When TeSe (No. 152) is calculated with hybrid DFT (HSE06), the computed minimum direct band gap is 1.09 eV and the bandgap calculated with spin–orbit coupling (SOC) is 0.86 eV. In the lab, Se0.5Te0.5 (alloy, P3121) shows an optical gap of 0.75 eV (approximate, nominal composition, optical absorption).
When Ca2HfO4 (No. 55) is calculated with hybrid DFT (HSE06), the computed minimum direct band gap is 5.48 eV.
We ran hybrid DFT (HSE06) on BiSb3Te6 (No. 160) and found that its computed minimum direct band gap is 0.54 eV. As measured, BiSb3Te6 (alloy, R-3m) has a band gap of 0.17 eV (FTIR absorption edge).
We ran hybrid DFT (HSE06) on tetradymite-type Sb2Te2Se and found that its computed minimum direct band gap is 0.18 eV and its bandgap calculated with spin–orbit coupling (SOC) is 0.19 eV. Experimentally, it has a band gap of 0.34 eV (296 K, optical transmission).
When Ba4Bi2O (No. 139) is calculated with r2SCAN+rVV10, the computed minimum direct band gap is 0.84 eV.
We ran hybrid DFT (HSE06) on NASICON-type KZr2(AsO4)3 and found that its computed minimum direct band gap is 6.29 eV.
When thiogallate-type CdAl2S4 is calculated with hybrid DFT (HSE06), the computed minimum direct band gap is 4.00 eV and the bandgap calculated with spin–orbit coupling (SOC) is 3.94 eV. In experiments on it, the band gap is 4.2 eV (tetragonal, approximate) and the band gap is 3.82 eV (single crystal, 295 K, transmittance and reflectance).
When Sr2Hf7O16 (No. 148) is calculated with hybrid DFT (HSE06), the computed minimum direct band gap is 6.35 eV and the bandgap calculated with spin–orbit coupling (SOC) is 6.14 eV.
When BaSr2O3 (No. 71) is calculated with hybrid DFT (HSE06), the computed minimum direct band gap is 3.93 eV.
When Li2Ti3O7 (P21/m) is calculated with hybrid DFT (HSE06), the computed minimum direct band gap is 4.85 eV.
When Ca3Ga2N4 (C2/c) is calculated with hybrid DFT (HSE06), the computed minimum direct band gap is 3.23 eV and the bandgap calculated with spin–orbit coupling (SOC) is 3.23 eV.
We ran hybrid DFT (HSE06) on CuHgF4 (I4/mcm) and found that its computed minimum direct band gap is 3.86 eV.
When RbNb3O6(TeO3)2 (No. 57) is calculated with hybrid DFT (HSE06), the computed minimum direct band gap is 3.94 eV and the bandgap calculated with spin–orbit coupling (SOC) is 3.85 eV.
We ran hybrid DFT (HSE06) on Cd4SiSe6 (No. 9) and found that its computed minimum direct band gap is 1.79 eV and its bandgap calculated with spin–orbit coupling (SOC) is 1.73 eV. Experimentally, it has a band gap of 1.95 eV (monoclinic) and a band gap of 1.74 eV (single crystal, direct, photocurrent quantum yield spectra).
When ZnBeS2 (No. 160) is calculated with HSE06+D3, the computed minimum direct band gap is 4.60 eV, the density is 3.49 g/cm3 and the E_compound − E_competing phases is 62 meV/atom.
We ran hybrid DFT (HSE06) on Rb3InS3 (No. 12) and found that its computed minimum direct band gap is 3.39 eV, its bandgap calculated with spin–orbit coupling (SOC) is 3.35 eV, its density is 3.21 g/cm3 and its E_compound − E_competing phases is -39 meV/atom.
When Ca4As2S (No. 122) is calculated with hybrid DFT (HSE06), the computed minimum direct band gap is 2.35 eV, the bandgap calculated with spin–orbit coupling (SOC) is 2.27 eV, the density is 3.28 g/cm3 and the E_compound − E_competing phases is 21 meV/atom.
When Cu2CdGeTeS3 (No. 8) is calculated with hybrid DFT (HSE06), the computed minimum direct band gap is 1.21 eV and the bandgap calculated with spin–orbit coupling (SOC) is 1.16 eV.
When Cu2CdGeTe4 (No. 121) is calculated with hybrid DFT (HSE06), the computed minimum direct band gap is 0.75 eV, the density is 5.91 g/cm3 and the E_compound − E_competing phases is -5 meV/atom. Experiment gives it a density of 6.05 g/cm³ (tetragonal).
We ran hybrid DFT (HSE06) on Sr3(AsO4)2 (No. 166) and found that its computed minimum direct band gap is 6.21 eV and its bandgap calculated with spin–orbit coupling (SOC) is 6.14 eV.
We ran hybrid DFT (HSE06) on hexagonal ZnSe and found that its computed minimum direct band gap is 2.51 eV and its bandgap calculated with spin–orbit coupling (SOC) is 2.37 eV. Experimentally, ZnSe (P63mc) has a band gap of 2.8 eV (wurtzite, 0 K, direct).
When BiAsTe3 (No. 11) is calculated with hybrid DFT (HSE06), the computed minimum direct band gap is 1.12 eV and the bandgap calculated with spin–orbit coupling (SOC) is 0.39 eV.
We ran r2SCANh on MgIn2Te4 (No. 82) and found that its computed minimum direct band gap is 2.22 eV, its bandgap calculated with spin–orbit coupling (SOC) is 1.94 eV, its density is 5.03 g/cm3 and its E_compound − E_competing phases is -12 meV/atom. As measured, MgIn2Te4 (β-Cu2HgI4 type, I-42m) has a density of 5.39 g/cm³.
When Cu2Ga2Se3S (No. 5) is calculated with hybrid DFT (HSE06), the computed minimum direct band gap is 1.54 eV and the bandgap calculated with spin–orbit coupling (SOC) is 1.50 eV. Experimentally, CuGaS0.5Se1.5 (alloy, I-42d) has an optical gap of 1.67 eV (absorption).